Calculated properties

[r2SCAN+rVV10] tetragonal CuRbO [I4/mmm, no. 139]: cell volume per atom = 21.2 Å3/atom; vs lab value: volume = 22.04 Å³/atom (diffraction)
[r2SCAN+rVV10] tetragonal SrNa₂GeSe₄ [I4̄2m, no. 121]: cell volume per atom = 27.0 Å3/atom
[r2SCAN] tetragonal GeSiS₄ [I4̄, no. 82]: cell volume per atom = 23.3 Å3/atom
[r2SCAN] hexagonal Zr₅Si₃N [P6₃/mcm, no. 193]: cell volume per atom = 16.9 Å3/atom
[r2SCAN+rVV10] MgCd3Te4 [P-43m]: cell volume per atom = 34.3 Å3/atom
[r2SCANh] AgIn3As2Te2 [P-4m2]: cell volume per atom = 30.9 Å3/atom
[r2SCAN] orthorhombic La₃SbSe₂ [Immm, no. 71]: cell volume per atom = 30.8 Å3/atom
[r2SCAN] Ti3Zn3O [Fd-3m]: cell volume per atom = 13.2 Å3/atom